According to DFT (r2SCAN), CdZn3Se3Te [#156] (ε_[11-20] = +1.5%, uniaxial) has a computed band gap of 0.3 eV.
According to hybrid DFT (HSE06), TaMoIr2 [Pmmm] has a computed band gap of 0.0 eV.
At the DFT-LDA level, Ti4As5 [#87] shows a computed band gap of 0.0 eV.
At the HSEsol level, Sc8Zr2LiZn [I4/mmm] shows a computed band gap of 0.0 eV.
According to rVV10, VHfS3Se [P3m1] has a computed band gap of 0.0 eV.
According to B1WC, Ba2Sr2O3 [#35] has a computed band gap of 0.9 eV.
According to r²SCAN-L, Y2LiSi2 [P4/mbm] (on the lattice of Y2IrSi2) has a computed band gap of 0.0 eV.
As measured, unstrained Cu3AsSe4 (I-42m) has a band gap of 0.88 eV (298 K). At the hybrid DFT (HSE06) level, Cu3AsSe4 [#121] (ε_[001] = +0.8%, uniaxial) (remark: doubtful) shows a computed band gap of 0.4 eV.
At the AM05 level, W8Al3C [#89] shows a computed band gap of 0.0 eV.
At the WC level, K2ZnZrS4 [P2/m] shows a computed band gap of 0.7 eV.
As measured, unstrained Bi2Se3 (rhombohedral tetradymite, R-3m) has a band gap of 0.22 eV (10 K, luminescence). According to r²SCANh+SOC, Bi2Se3 [#11] (under biaxial strain of -1.5% in the (100) plane) has a computed band gap of 1.0 eV.
At the DFT-LDA level, MgCdSe2 [#115] (under biaxial strain of -2.4% in the (001) plane) shows a computed band gap of 1.5 eV.
At the hybrid DFT (HSE06) level, Rb2OsO2F4 [#12] shows a computed band gap of 3.2 eV.
In experiments on ZnS (F-43m), the band gap is 3.6 eV (sphalerite, at Γ). At the WC level, zinc-blende ZnS [F-43m] shows a computed band gap of 2.0 eV.
At the evGW0@r²SCAN level, CdHg2ZnTe4 [#115] (under biaxial strain of -2% in the (110) plane) shows a computed band gap of 0.8 eV.
At the hybrid DFT (HSE06) level, In2AlGa3As6 [#1] shows a computed band gap of 1.2 eV.